Computed values

Compound & Symmetry & System & measured & Theory & Remark & Result \\
\hline
Mo$_2$W$_2$Nb$_3$ & Fmm2 & - & - & PET-OMat-S (machine-learned potential) & - & lowest optical phonon frequency at Γ (imaginary shown as negative) 49.75 1/cm \\
Pb2ZrRuO6 & C2/m & - & - & GGA-PBEsol & - & N(E) within ~0.2 eV of E$_F$ 0.297 states/eV per atom; spin polarization ratio near the Fermi energy -94.79 %; largest local magnetic moment (spin contribution) 1.056 μ_B \\
SnPbHf2O6 & Amm2 & +2% biaxial strain in the (010) plane & - & r²SCAN & - & average volume per atom 14.5 Å³ per atom \\
cobaltous iodide & R$\bar{3}$m & 3 GPa & - & rev-vdW-DF2 & - & theoretical energy band gap 0.00 eV \\
orthorhombic SnAg$_3$ & - & - & a = 2.99, c = 4.81 Å (on the paper's own axes), density = 9.83 g/cm³ (aged filings) & GGA-PBEsol & - & lattice parameter a 4.786 Å; length of lattice vector b 5.920 Å; lattice parameter c 5.127 Å; mass per unit volume 10.11 g/cm3; average nearest-neighbor distance 2.917 Å; smallest first-neighbour distance of tin 2.942 Å \\
GaSb2BBi4 & P3m1 & - & - & GGA-PBE & - & average volume per atom 34.9 Å³ per atom \\
MoTa2VO8 & Cm & +1% biaxial strain in the (001) plane, other dimensions held & - & GGA-PBE & - & net magnetic moment μ 0.25 μB per atom \\
WO3 & Cmcm & -2% uniaxial strain along [100] & - & GGA-PBE & - & lowest optical phonon frequency at Γ (imaginary shown as negative) -69.91 1/cm \\
Al$_4$Cu & I4/mmm & - & - & GGA-PBEsol & - & average volume per atom 15.0 Å³ per atom \\
vanadium(IV) oxide & P2$_1$/c & - & density = 4.65 g/cm³, a = 5.764, b = 4.539, c = 5.393 Å (monoclinic M1 (low-temperature insulating), 300 K, on the paper's own axes) & GGA-PBE & - & mass per unit volume 4.899 g/cm3; average nearest-neighbor distance 1.936 Å; lattice parameter a 4.786 Å; length of lattice vector b 4.825 Å; lattice parameter c 4.971 Å; conventional unit cell angle β 101.5 degrees \\
GdLaAg4Sn4 & P4mm & - & - & GGA-PBEsol & doubtful & N(E) within ~0.2 eV of E$_F$ 0.562 states/eV per atom; spin polarization ratio near the Fermi energy -32.00 % \\
hcp Re & P63/mmc & +1.5% biaxial strain in the (0001) plane & unstrained Re (P63/mmc): volume = 14.71 Å³/atom (diffraction) & GGA-PBEsol & - & average volume per atom 14.8 Å³ per atom \\